Simulation summary

Compound	Space group	Case	Functional	Remark	top zone-centre optical mode [cm⁻¹]	experiment
TiTaC2	#59	+1.5% shear, axes [001] and [100]	PET-MAD-S 1.6 (machine-learned potential)	without LO-TO splitting	640	-
Si2N2O	#36	+1.2% axial strain in the [100] direction	DFT-LDA	without LO-TO splitting	1061	-
TaNbRu2	P4/mmm	-	PET-OMat-S (machine-learned potential)	without LO-TO splitting	195	-
ordered Mg0.5Zn0.5O	#156	biaxial ε_∥ = +3.6%, (0001) plane	GGA-PBE	without LO-TO splitting	488	-
ordered AlTe0.5Se0.5	-	isolated sheet	DFT-LDA	without LO-TO splitting	450	-
PbSnTe2	#123	+1.5% axial strain in the [100] direction	PET-MAD-S 1.6 (machine-learned potential)	without LO-TO splitting	68	unstrained Pb0.5Sn0.5Te (alloy, cubic rocksalt, Fm-3m): highest zone-centre phonon 41.13 cm⁻¹ (300 K, inelastic neutron scattering)
MgTiAgTl	#216	using the MgHfAgTl cell parameters	r2SCAN meta-GGA	doubtful; without LO-TO splitting	195	-
Bi2OTeCl2	#115	-	GGA-PBEsol	without LO-TO splitting	205	-
Ti4AlN3	#194	biaxial ε_∥ = -1%, (0001) plane	PET-MAD-S 1.6 (machine-learned potential)	without LO-TO splitting	605	unstrained Ti4AlN3 (P63/mmc): highest zone-centre phonon 592 cm⁻¹ (300 K, Raman scattering)
CdHgMg2Se4	#25	-	PET-OMAD-S (machine-learned potential)	without LO-TO splitting	275	-
2H-WTe2	-	-	DFT-LDA	without LO-TO splitting	245	-
GeAl2HfO6	#123	-	GGA-PBE	without LO-TO splitting	811	-
hexagonal Na3Sb	P63/mmc	+0.75% biaxial strain in the (0001) plane	PBE+D3(BJ)	without LO-TO splitting	210	-
TlAlAs2	P4/mmm	at 3 GPa	GGA-PBEsol	without LO-TO splitting	228	-
C15 CaPd2	#227	-	GGA-PBE	without LO-TO splitting	246	-
In2GaAlO6	#146	-	GGA-PBEsol	without LO-TO splitting	652	-